DFT results

According to r2SCAN meta-GGA, EuPtGe3 (space group I4mm) has a magnetic moment per atom of 0.00 μB/atom. As measured, EuPtGe3 (I4mm) has a saturation moment per atom of 1.3 μB (BaNiSn3-type tetragonal, single crystal, in a saturating field, 1.85 K, magnetisation).
According to r2SCAN meta-GGA, Ti4Fe3Co5 (space group P-6m2) has a magnetic moment per atom of 0.82 μB/atom.
At the r2SCAN meta-GGA level, YRh2SnSi (space group No. 129) shows a magnetic moment per atom of 0.00 μB/atom.
According to DFT (PBEsol), LiScCo2Ga2 (space group No. 36) (remark: the magnetic order is undecided) has a magnetic moment per atom of 0.22 μB/atom.
At the DFT (PBE) level, PbS2O3 (space group P-1) shows a magnetic moment per atom of 0.00 μB/atom.
At the r2SCAN meta-GGA level, Ag3Sb (space group Pmma) shows a magnetic moment per atom of 0.00 μB/atom.
At the r2SCAN meta-GGA level, Cu2Be (space group No. 140) shows a magnetic moment per atom of 0.00 μB/atom.
According to r2SCAN+U, Mg5Ni2O8 (space group No. 131) has a magnetic moment per atom of 0.00 μB/atom.
According to r2SCAN meta-GGA, TiMo (space group No. 74) has a magnetic moment per atom of 0.00 μB/atom.
At the HSE06+D3 level, PtBrCl (space group No. 8) shows a magnetic moment per atom of 0.00 μB/atom.
At the r2SCAN meta-GGA level, NaSbF6 (space group No. 225) shows a magnetic moment per atom of 0.00 μB/atom.
At the r2SCAN+rVV10 level, CsTaBr6 (space group No. 216) shows a magnetic moment per atom of 0.00 μB/atom.